First-principles data

compound & symmetry & system & experiment & functional & remark & result \\
\hline
Cu2TlSe2 & I4/mmm, tetragonal & - & a = 3.857, c = 14.041 Å (300 K, powder X-ray diffraction) & GGA-PBEsol & - & a 3.782 Å; c-axis length 14.13 Å; D_calc 8.046 g/cm^3; average nearest-neighbor distance 2.618 Å; shortest interatomic distance 2.439 Å \\
open-framework silicon (Si24) & - & - & a = 3.818, b = 10.692, c = 12.637 Å (powder X-ray diffraction, on the paper's own axes) & GGA-PBE & - & a 3.857 Å; b lattice parameter 10.76 Å; c-axis length 12.76 Å \\
MgCd2SeTe2 & P3m1, trigonal & Br incorporated on the Se sublattice, 1 of 4 replaced & - & r²SCAN & - & a 4.580 Å; c-axis length 10.99 Å; avg. dopant–NN distance (4 neighbors) 2.915 Å; atomic volume change ΔΩ/Ω_0 2.722 % \\
carbon & R-3m, rhombohedral & - & C (phase not stated): density 2.27 g/cm³ & rev-vdW-DF2 & - & a 2.466 Å; c-axis length 20.35 Å; D_calc 2.234 g/cm^3; average nearest-neighbor distance 1.423 Å; average spacing between adjacent layers 3.391 Å \\
molybdenum trioxide & Pm-3m, cubic & vanadium incorporated on the Mo sublattice, 1 of 8 replaced & - & GGA-PBEsol & - & a 3.774 Å; avg. dopant–NN distance (6 neighbors) 1.873 Å; atomic volume change ΔΩ/Ω_0 -1.061 % \\
Janus PtSeS & P3m1 & - & - & PBE+D3(BJ) & - & a 3.678 Å; c-axis length 4.702 Å; D_calc 9.229 g/cm^3; average nearest-neighbor distance 2.450 Å; average distance d_avg from S to the 3 nearest atoms 2.428 Å \\
SnPt3S2Se6 & P3m1 & - & - & r2SCAN+D3(BJ) & - & a 3.708 Å; c-axis length 21.78 Å \\
K2CdZnBi2 & P-6m2, hexagonal & - & - & GGA-PBEsol & - & a 4.807 Å; c-axis length 10.42 Å; D_calc 5.366 g/cm^3; average nearest-neighbor distance 3.107 Å; shortest interatomic distance 2.776 Å \\
indium antimonide & - & thin (110)-oriented layer, film thickness ~9 Å & - & GGA-PBE & - & a 4.687 Å; b lattice parameter 6.628 Å; average nearest-neighbor distance 2.851 Å; distance between the outermost atomic planes 7.627 Å \\
zirconia & Pca2_1, orthorhombic & - & a = 5.26, b = 5.068, c = 5.077 Å (diffraction, on the paper's own axes); ZrO2 (phase not stated): density 5.82 g/cm³ (300 K) & LDA & - & a 5.219 Å; b lattice parameter 5.024 Å; c-axis length 5.037 Å; D_calc 6.197 g/cm^3; average nearest-neighbor distance 2.059 Å; shortest interatomic distance 2.029 Å \\
GeSiN2O & P2_1, monoclinic & B incorporated on the Si sublattice, dopant: B, 25% & - & GGA-PBEsol & - & a 5.297 Å; b lattice parameter 4.926 Å; c-axis length 5.328 Å; avg. dopant–NN distance (4 neighbors) 1.552 Å; atomic volume change ΔΩ/Ω_0 -3.940 % \\
CSi3 & R3m, rhombohedral & - & - & GGA-PBEsol & - & a 3.298 Å; c-axis length 18.07 Å; D_calc 2.817 g/cm^3; average nearest-neighbor distance 2.015 Å; shortest interatomic distance 1.909 Å \\
Fe2STe & - & nanosheet & - & GGA-PBE & doubtful & a 3.723 Å; average nearest-neighbor distance 2.245 Å; distance between the outermost atomic planes 2.749 Å; average distance d_avg from Te to the 4 nearest atoms 2.483 Å \\
aluminum monoxycarbide & Ima2, orthorhombic & - & Al2CO (wurtzite, P63mc): density 3.09 g/cm³ (X-ray density) & GGA-PBE & - & a 6.378 Å; b lattice parameter 6.313 Å; c-axis length 9.220 Å; D_calc 2.933 g/cm^3; average nearest-neighbor distance 1.918 Å; shortest interatomic distance 1.895 Å \\
Cs2FI & R-3m, rhombohedral & - & - & GGA-PBE & - & a 4.812 Å; c-axis length 25.07 Å; D_calc 4.080 g/cm^3; average nearest-neighbor distance 3.351 Å; shortest interatomic distance 3.205 Å \\
K3NaS2O8 & P-3m1, trigonal & - & a = 5.66, c = 7.3 Å (aphthitalite) & GGA-PBEsol & - & a 5.668 Å; c-axis length 7.293 Å \\
Al4Sb3P & P-43m, cubic & Te incorporated on the Sb sublattice, 1 of 12 replaced & - & GGA-PBE & - & a 6.049 Å; avg. dopant–NN distance (4 neighbors) 2.763 Å; atomic volume change ΔΩ/Ω_0 0.262 % \\
dihafnium sulfide & P6_3/mmc, hexagonal & P incorporated on the S sublattice, 1 of 8 replaced & - & GGA-PBE & - & a 3.392 Å; c-axis length 11.78 Å; avg. dopant–NN distance (6 neighbors) 2.623 Å; atomic volume change ΔΩ/Ω_0 0.494 % \\
Pt2SSe3 & P2/m, monoclinic & - & - & PBE+D3(BJ) & - & a 6.447 Å; b lattice parameter 3.721 Å; c-axis length 9.598 Å; D_calc 9.508 g/cm^3; average nearest-neighbor distance 2.466 Å; angle between the a and c axes of the conventional cell 90.45 deg \\
Sc5InN6 & P-3m1, trigonal & Si incorporated on the N sublattice (site 3 of 3), dopant: Si, 4.17% & - & r²SCAN & - & a 3.239 Å; c-axis length 15.85 Å; avg. dopant–NN distance (6 neighbors) 2.451 Å; atomic volume change ΔΩ/Ω_0 2.801 % \\
Ag & Fm-3m & - & a = 4.08 Å, density 10.5 g/cm³ (cubic close-packed) & GGA-PBEsol & - & a 4.053 Å; D_calc 10.76 g/cm^3; average nearest-neighbor distance 2.866 Å; average distance d_avg from Ag to the 12 nearest atoms 2.866 Å \\
4H-copper & - & - & Cu (fc cubic, Fm-3m): density 8.96 g/cm³ (293 K) & GGA-PBEsol & - & a 2.524 Å; c-axis length 8.232 Å; D_calc 9.291 g/cm^3; average nearest-neighbor distance 2.522 Å; shortest interatomic distance 2.522 Å \\
Ga6PAs5 & P3m1 & - & - & GGA-PBEsol & - & a 3.963 Å; c-axis length 19.60 Å \\
rutile SnO2 & P42/mnm & In substituting for Sn, under +3% of biaxial strain in the (001) plane, 1 in 8 & - & LDA & - & a 4.872 Å; avg. dopant–NN distance (6 neighbors) 2.139 Å; atomic volume change ΔΩ/Ω_0 0.664 % \\